First-principles data

We ran HSE06 on a (001)-oriented film of ZnMg₂O₃ (≈9-Å-thick layer, film plane {110} in the underlying cubic frame, outermost Mg exchanged for Cd) and found that its theoretical energy gap is 1.45 eV.
When a nanosheet of W₃MoS₄Se₄ is calculated with PBEsol, the theoretical energy gap is 1.71 eV.
When TaNbCN [P3m1] is calculated with r2SCAN, the theoretical energy gap is 0.00 eV.
We ran r2SCAN+rVV10 on a sheet of TiSn2S6 [C2/m] (2 layers) and found that its theoretical energy gap is 0.78 eV.
We ran PBEsol on Ruddlesden-Popper ZrSr₂O₄ and found that its theoretical energy gap is 3.15 eV.
We ran LDA on the monoclinic Ni₃Fe₂Mn(001) surface [No. 10] (6.1 Å thick film) and found that its theoretical energy gap is 0.00 eV.
We ran optB88-vdW on a nanosheet of Ge₄H (remark: doubtful: the gap is so narrow that the bands may be crossed or inverted) and found that its theoretical energy gap is 0.07 eV.
When InAl4P3As2 [R3m] is calculated with LAK, the theoretical energy gap is 2.04 eV.
We ran PBEsol on the hexagonal RuMoN₂(112̄0) surface [No. 194] (5.7 Å thick film) and found that its theoretical energy gap is 0.00 eV.
We ran HSE06@PBE on the rhombohedral lithium aluminum disulfide(112̄0) surface [No. 160] (9.5 Å thick film) and found that its theoretical energy gap is 3.19 eV.
When a (101̄0)-oriented film of zirconium monosulfide (thickness: approx. 12 Å) is calculated with HSE06, the theoretical energy gap is 0.00 eV.
In experiments on Sb2Se1.5Te1.5 (alloy), the optical gap is 0.09 eV (optical properties). We ran HSE06+D3(BJ) on monoclinic Sb₄Se₃Te₃ [No. 8] and found that its theoretical energy gap is 0.20 eV.
When Au2CoSn [P4mm] is calculated with LDA, the theoretical energy gap is 0.00 eV.
We ran PBE+D3(BJ) on WMoS2Te2 [Cm] and found that its theoretical energy gap is 0.45 eV.
Experiment gives PbI2 (R-3m) a band gap of 2.98 eV (film, 1 layer, scanning tunnelling spectroscopy). When a nanosheet of 6H-lead iodide (N = 2 layers) is calculated with HSE06@PBE, the theoretical energy gap is 3.08 eV.
We ran PBEsol on the tetragonal NiMn₂Si(100) surface [No. 119] (5.4 Å thick film) and found that its theoretical energy gap is 0.00 eV.